DFT results

C₁₀H₁₂Cl₂AgN₄O₂ in P-1, external pressure of 6 GPa | optB86b-vdW (remark: doubtful: the average over energy may be far from the value at the Fermi level itself, and can even change the other way) | mean density of states in a window of roughly ±0.4 eV centred on EF 0.086 states/eV per atom
CoNi₄PdPt₂Si₄ in Amm2, ε_biax = -0.5% in the (001) plane | optB86b-vdW | mean density of states in a window of roughly ±0.4 eV centred on EF 0.350 states/eV per atom
Sc2Pd2Ge3 in Cmcm, on the lattice of Sc2Ni2Ge3 | HSE | mean density of states in a window of roughly ±0.4 eV centred on EF 0.319 states/eV per atom
C₃N₃V₂W₄ in P3m1 | LDA | mean density of states in a window of roughly ±0.4 eV centred on EF 0.311 states/eV per atom
S₂Se₄Te₂TiV₃ in P3m1 | rev-vdW-DF2 | mean density of states in a window of roughly ±0.4 eV centred on EF 0.677 states/eV per atom | spin polarization P close to the Fermi level -13.67 % | largest atomic spin magnetic moment 0.869 μ_B
GaMnSn in I4/mmm, AFM, alternating (100) planes | GGA-PBEsol | mean density of states in a window of roughly ±0.4 eV centred on EF 0.661 states/eV per atom | largest atomic spin magnetic moment 2.606 μ_B | energy relative to the FM-initialized state 66.06 meV per Mn atom
HfSe₈Sn₂W in P3m1 | r2SCAN+rVV10 | mean density of states in a window of roughly ±0.4 eV centred on EF 0.202 states/eV per atom
ReTe₂ in P-6m2 | rev-vdW-DF2+SOC | mean density of states in a window of roughly ±0.4 eV centred on EF 0.697 states/eV per atom
Mo₂Se₈TaV in P3m1, [11-20] axis strained uniaxially by -1.5% | rev-vdW-DF2 | mean density of states in a window of roughly ±0.4 eV centred on EF 0.334 states/eV per atom | spin polarization P close to the Fermi level -8.14 % | largest atomic spin magnetic moment 0.846 μ_B | energy difference ΔE with respect to the unstrained lattice 2.266 meV atom⁻¹ | uniaxial stress (tension positive) -2.298 GPa
As₂Ga₃P in C2/m, C2/m site ordering, fraction of unlike pairs = 50% | r²SCAN | mean density of states in a window of roughly ±0.4 eV centred on EF 0.425 states/eV per atom
Ge₃Ni₂Sc₂ in Cmcm, ε_biax = -1.5% in the (001) plane | r²SCAN | mean density of states in a window of roughly ±0.4 eV centred on EF 0.434 states/eV per atom | energy difference ΔE with respect to the unstrained lattice 5.541 meV atom⁻¹ | mean biaxial stress (tension positive) -3.812 GPa
Mn₃NiPt₄ in Cmmm | GGA-PBEsol | mean density of states in a window of roughly ±0.4 eV centred on EF 0.900 states/eV per atom | largest atomic spin magnetic moment 3.468 μ_B
S₇Sn₃TeTi in Pm, lattice parameters set to ZrSn₃TeS₇ values | HSE06+D3(BJ) | mean density of states in a window of roughly ±0.4 eV centred on EF 0.095 states/eV per atom
Al₂CuNiRu₂ in P4mm, external pressure of 5 GPa | r²SCAN | mean density of states in a window of roughly ±0.4 eV centred on EF 0.797 states/eV per atom
Fe₂NbP₂Zr in Pmn2₁, +3% shear deformation between [001] and [010] | r²SCAN (remark: doubtful: the average over energy may be far from the value at the Fermi level itself, and can even change the other way) | mean density of states in a window of roughly ±0.4 eV centred on EF 0.587 states/eV per atom
Ag₂CuSc₃ in P-3m1 | r2SCAN+rVV10 | mean density of states in a window of roughly ±0.4 eV centred on EF 0.777 states/eV per atom
AsSbU in P4/nmm | GGA-PBEsol | mean density of states in a window of roughly ±0.4 eV centred on EF 1.917 states/eV per atom | largest atomic spin magnetic moment 1.724 μ_B
As₂HfPb₂Zr₃ in P3m1 | r²SCAN | mean density of states in a window of roughly ±0.4 eV centred on EF 0.659 states/eV per atom
FeIr₂Zn in P4/mmm, ε_biax = +3% in the (001) plane | GGA-PBEsol | mean density of states in a window of roughly ±0.4 eV centred on EF 0.879 states/eV per atom | largest atomic spin magnetic moment 2.497 μ_B | E_MCA (positive: easy axis, negative: easy plane) -0.891 meV atom⁻¹ | MCA energy density (+ easy axis, − easy plane) -10.70 MJ/m³ | orbital contribution to the magnetic moment of the most magnetic element 0.090 μ_B | energy difference ΔE with respect to the unstrained lattice 14.43 meV atom⁻¹
Cs₂NiRhS₄ in P2/c, [010] axis strained uniaxially by -1% | GGA-PBEsol | mean density of states in a window of roughly ±0.4 eV centred on EF 0.412 states/eV per atom | spin polarization P close to the Fermi level 42.12 % | largest atomic spin magnetic moment 0.589 μ_B | energy difference ΔE with respect to the unstrained lattice 0.676 meV atom⁻¹ | uniaxial stress (tension positive) -0.943 GPa
CSc₂Sr₄ in I4₁/amd, external pressure of 4.5 GPa | WC | mean density of states in a window of roughly ±0.4 eV centred on EF 1.866 states/eV per atom
CrN in I4/mmm, +2% biaxial strain in the (110) plane, other dimensions held | GGA-PBEsol | mean density of states in a window of roughly ±0.4 eV centred on EF 0.801 states/eV per atom | largest atomic spin magnetic moment 2.177 μ_B | energy difference ΔE with respect to the unstrained lattice 12.52 meV atom⁻¹ | mean biaxial stress (tension positive) 12.46 GPa; vs lab value: unstrained CrN (orthorhombic antiferromagnetic, Pnma): ordered moment = 2.36 μB (for Cr, neutron diffraction)
HfNi₃P₄PdTi₂ in Pm, +2% biaxial strain in (001), no Poisson relaxation | HSE | mean density of states in a window of roughly ±0.4 eV centred on EF 0.179 states/eV per atom | energy difference ΔE with respect to the unstrained lattice 12.87 meV atom⁻¹ | mean biaxial stress (tension positive) 7.001 GPa
V2TaNbO8 in Pnc2, at 12 GPa | GGA-PBEsol | mean density of states in a window of roughly ±0.4 eV centred on EF 0.354 states/eV per atom | spin polarization P close to the Fermi level 49.94 %
Ir₃Mn in I4/mmm, up-up-down magnetic order | HISS | mean density of states in a window of roughly ±0.4 eV centred on EF 0.450 states/eV per atom | spin polarization P close to the Fermi level 6.96 % | largest atomic spin magnetic moment 4.164 μ_B
Si₃Ti₂Zr₃ in Cmcm, ε_biax = +1% in the (100) plane | OFR2 | mean density of states in a window of roughly ±0.4 eV centred on EF 0.877 states/eV per atom
Al₂Mn in P4/mmm | GGA-PBEsol | mean density of states in a window of roughly ±0.4 eV centred on EF 0.644 states/eV per atom | spin polarization P close to the Fermi level 0.48 % | largest atomic spin magnetic moment 1.346 μ_B | E_MCA (positive: easy axis, negative: easy plane) -0.080 meV atom⁻¹ | MCA energy density (+ easy axis, − easy plane) -0.819 MJ/m³ | orbital contribution to the magnetic moment of the most magnetic element 0.019 μ_B
AuNi₅Pt₄ in P4/mmm, non-spin-polarized | r²SCAN | mean density of states in a window of roughly ±0.4 eV centred on EF 1.596 states/eV per atom | E − E(FM start) 121.3 meV per Ni atom
Hf3Ta2WN6 in P3m1 | HSE | mean density of states in a window of roughly ±0.4 eV centred on EF 0.244 states/eV per atom
Ag12In3Sn in P4/mmm | vdW-DF2 | mean density of states in a window of roughly ±0.4 eV centred on EF 0.298 states/eV per atom
GaLi₃Zr₂ in Fmmm | GGA-PBEsol | mean density of states in a window of roughly ±0.4 eV centred on EF 0.555 states/eV per atom
SSe₅Sn₅Te₄ in P3m1 | TM | mean density of states in a window of roughly ±0.4 eV centred on EF 0.268 states/eV per atom